{"compound": "ordered SnS0.25Se0.75", "space_group": "Imma, #74", "method": "SevenNet-l3i5 (machine-learned potential)", "heat of formation [eV/atom]": -0.42}
{"compound": "LiNaB2O4", "space_group": "I-4, #82", "system": "P = 1.5 GPa", "method": "HSE06@PBE", "calculated E_gap [eV]": 8.65}
{"compound": "GaVO2F2", "space_group": "C2/c, #15", "method": "DFT (r2SCAN)", "maximum local spin moment [Bohr magnetons]": 1.870}
{"compound": "Zn2SSe", "space_group": "P-4m2", "method": "DFT (PBEsol)", "direction-averaged hole mass m_h (harmonic mean) [m₀]": 0.267}
{"compound": "Fe2OTe", "space_group": "R-3m, #166", "method": "DFT (PBE)", "remark": "not the ground state", "calculated E_gap [eV]": 0.00}
{"compound": "chromium niobium oxide (CrNbO4)", "space_group": "Cmmm, #65", "system": "ferromagnetically ordered", "method": "DFT (PBE)", "density of states within about 0.4 eV of the Fermi energy [states/eV per atom]": 0.175, "spin polarization near E_F [%]": 79.89}
{"compound": "AlIn", "space_group": "P4/mmm", "system": "+3% uniaxial strain along [001]", "method": "DFT (PBE)", "remark": "without LO-TO splitting", "highest phonon wavenumber at q = 0 (without LO–TO splitting) [cm⁻¹]": 191}
{"compound": "Cu-Au-Sn compound Cu5AuSn2", "space_group": "Amm2, #38", "system": "biaxial ε_∥ = -0.5%, (010) plane", "method": "DFT (PBEsol)", "a-axis length [Å]": 4.260, "cell parameter along the b axis [Å]": 5.729, "lattice parameter c [Å]": 9.637, "crystallographic density D_x [g/cm^3]": 10.62, "average nearest-neighbour interatomic distance [Å]": 2.626, "shortest Cu–neighbor distance in the first coordination shell [Å]": 2.570}
{"compound": "Sc5Al2N7", "space_group": "R-3m", "method": "PW91", "electron band mass [m₀]": 0.31}
{"compound": "In2Ag2SSe3", "space_group": "C2, #5", "system": "uniaxial [100] strain of -1.5%", "method": "DFT (LDA)", "cell volume per atom [A^3/atom]": 25.5}
{"compound": "GeSb2SeTe3", "system": "freestanding sheet, biaxial strain ε_∥ = +2%", "method": "DFT (PBEsol)", "remark": "doubtful", "ionization potential (IP) [eV]": 4.72}
{"compound": "w-BN", "space_group": "P63mc, #186", "system": "biaxial ε_∥ = +3%, (0001) plane", "method": "DFT (PBEsol)", "cell volume per atom [A^3/atom]": 6.2, "experiment": "unstrained BN (F-43m): volume = 5.91 Å³/atom (diffraction)"}
{"compound": "hexagonal-diamond Ge", "space_group": "P63/mmc, #194", "method": "GFN1-xTB (tight binding)", "lowest zone-centre optic mode frequency (negative when imaginary) [cm⁻¹]": 49.19}
{"compound": "copper zinc oxide (CuZnO2)", "space_group": "Cm, #8", "method": "DFT (PBE)", "remark": "doubtful", "maximum local spin moment [Bohr magnetons]": 0.359}
{"compound": "ordered Sn0.5Ge0.5", "space_group": "Pmma, #51", "system": "shear strain of +2.25% between the [100] and [010] directions", "method": "PBE+D3", "strain energy [meV atom⁻¹]": 0.964, "shear stress [GPa]": 0.450}
{"compound": "ordered Ga2Se0.5S2.5", "system": "freestanding sheet, fixed Sc4SeS5 cell", "method": "DFT (PBE)", "thickness d from the bottommost to the topmost atom [Å]": 9.694, "average first-shell bond length around the Ga site [Å]": 2.687}
{"compound": "lanthanum chromium germanide (LaCrGe3)", "space_group": "P63/mmc, #194", "system": "AFM, alternating (10-10) planes", "method": "DFT (PBE)", "calculated E_gap [eV]": 0.00, "experiment": "LaCrGe3 (hexagonal, P63/mmc): band gap = 0 eV (metallic, no gap)"}
{"compound": "yttrium molybdenum selenide (YMoSe3)", "space_group": "P3m1, #156", "system": "under biaxial strain of +3.6% in the (0001) plane, other dimensions fixed", "method": "DFT (LDA)", "density of states within about 0.2 eV of the Fermi energy [states/eV per atom]": 0.700, "spin polarization near E_F [%]": -16.57, "maximum local spin moment [Bohr magnetons]": 1.498}
{"compound": "Li-Au-Cu compound LiAuCu", "space_group": "Imma, #74", "method": "DFT (PBE)", "cell volume per atom [A^3/atom]": 16.4}
{"compound": "K2AgFeF6", "space_group": "Fm-3m", "method": "DFT (r2SCAN)", "remark": "not the ground state", "net magnetic moment μ [Bohr magnetons per atom]": 0.50}
{"compound": "In4P3N", "space_group": "P-43m, #215", "method": "LAK", "cell volume per atom [A^3/atom]": 23.7}
{"compound": "Ti2PN", "space_group": "P4/mmm, #123", "method": "DFT (PBE)", "density of states within about 0.2 eV of the Fermi energy [states/eV per atom]": 0.582, "average Fermi velocity [10⁵ m/s]": 5.124}
{"compound": "ordered Ge0.0625Si0.9375", "space_group": "Amm2, #38", "system": "under biaxial strain of -2.4% in the (010) plane, other dimensions fixed", "method": "DFT (PBEsol)", "remark": "doubtful", "strain energy [meV atom⁻¹]": 17.46}
{"compound": "Ag5FBr4", "space_group": "I4/mmm, #139", "system": "P = 3 GPa", "method": "DFT (PBEsol)", "a-axis length [Å]": 8.939, "lattice parameter c [Å]": 5.367, "crystallographic density D_x [g/cm^3]": 6.799, "average nearest-neighbour interatomic distance [Å]": 2.506, "shortest Br–neighbor distance in the first coordination shell [Å]": 2.645, "longest Br–neighbour distance in the first coordination sphere [Å]": 2.784}